1. SrZnSbH [P3m1]: r²SCAN+rVV10 energy of formation -0.76 eV/atom
2. trigonal Sc2MoO6 [P312, No. 149]: r²SCAN+rVV10 energy of formation -3.07 eV/atom
3. TaNbS8 [Cc]: r2SCAN energy of formation -0.74 eV/atom
4. trigonal NaGeAsS [P3m1, No. 156]: r2SCAN energy of formation -0.54 eV/atom
5. tetragonal Zr2Ni2In [P4/mbm, No. 127]: PBEsol energy of formation -0.55 eV/atom
6. hexagonal Li4IrH3 [P-6m2, No. 187]: r2SCAN energy of formation -0.39 eV/atom
7. monoclinic Na3BiZn2O6 [C2/m, No. 12]: HSE06 energy of formation -1.40 eV/atom
8. NaMgF3 [P4/mbm]: r2SCAN energy of formation -3.49 eV/atom; vs experimental value: NaMgF3 (Pnma): formation enthalpy -3.527 eV/atom (powder, 298 K, precipitation calorimetry)
9. hexagonal Mg2Si (dimagnesium silicide) [P63/mmc, No. 194]: r2SCAN energy of formation 0.00 eV/atom; vs experimental value: Mg2Si (Fm-3m): formation enthalpy -67 kJ/mol
10. cubic LiMgPtSb [F-43m, No. 216]: r2SCAN energy of formation -0.47 eV/atom
11. orthorhombic KCl3 (potassium trichloride) [Pnma, No. 62]: HSE06 energy of formation -1.04 eV/atom
12. rhombohedral Li4AgH3 [R-3m, No. 166]: vdW-DF3-opt2 energy of formation -0.39 eV/atom
13. orthorhombic YBeCCl [Pmmn, No. 59]: HSE06+D3 energy of formation -1.05 eV/atom
14. monoclinic Pt2Cu7Al7 [C2/m, No. 12]: r2SCAN energy of formation -0.41 eV/atom
15. tetragonal MgPdAs [I4/mmm, No. 139]: r2SCAN energy of formation -0.64 eV/atom
16. tetragonal Nb2MoPd2 [I4/mmm, No. 139]: r2SCAN energy of formation -0.30 eV/atom